Computed values

[DFT (LDA)] rock salt CsF, pressure: 6 GPa: atomic volume = 21.5 A^3/atom [experiment: CsF (Fm-3m) at ambient pressure: volume = 27.11 Å³/atom (diffraction)]
[DFT-PBE] HfNiGe (space group F-43m): formation energy from the elements = -0.74 eV per atom
[MACE-MPA-0 (machine-learned potential)] alpha-GeTe, -1.6% (0001) biaxial strain: atomic volume = 28.3 A^3/atom [experiment: unstrained GeTe (Fm-3m): volume = 27.27 Å³/atom (diffraction)]
[DFT-PBE] Al2PSb (space group P-4m2): computed min. direct gap = 0.612 eV
[DFT-PBEsol] PtS (space group P4₂/mmc, No. 131): bulk modulus B_0 = 150 GPa
[r2SCAN+D3(BJ)] LiSnP (space group P4/nmm, No. 129): electronic density of states near the Fermi level (within about 0.2 eV) = 0.428 states/eV per atom
[HSE06@PBE] hexagonal La2O3 (space group P-3m1), at 6 GPa: computed bandgap energy = 5.66 eV [experiment: La2O3 (P-3m1) at ambient pressure: band gap = 5.4 eV (single crystal, optical absorption edge)]
[DFT-PBEsol] zinc blende AlP, +2% strain applied along the [001] axis: harmonic average of the effective mass of holes over crystal directions = 0.343 m₀, strain-induced change in total energy = 2.139 meV/atom, σ (uniaxial, tension positive) = 1.739 GPa
[DFT-PBEsol] L12 ScGa₃ (space group Pm3̄m, No. 221): electronic mean free path at room temperature = 8.375 nm
[PBE+D3(BJ)] cuprite Cu₂O, +0.5% strain applied along the [001] axis: computed min. direct gap = 0.426 eV [experiment: unstrained Cu2O (cuprite, Pn-3m): band gap = 2.0 eV]
[DFT-PBEsol] TiIrNiAl (space group P4mm, No. 99): elastic tensor component C13 = 181.3 GPa, elastic tensor component C33 = 242.3 GPa, elastic tensor component C44 = 106.2 GPa, isotropically averaged Drude plasma energy = 4.799 eV, bare in-plane plasma frequency ω_p,ab = 4.460 eV, c-axis Drude plasma frequency = 5.415 eV
[DFT-PBEsol] Hf₂TiN₃ (space group P3̄m1, No. 164): formation energy from the elements = -1.87 eV per atom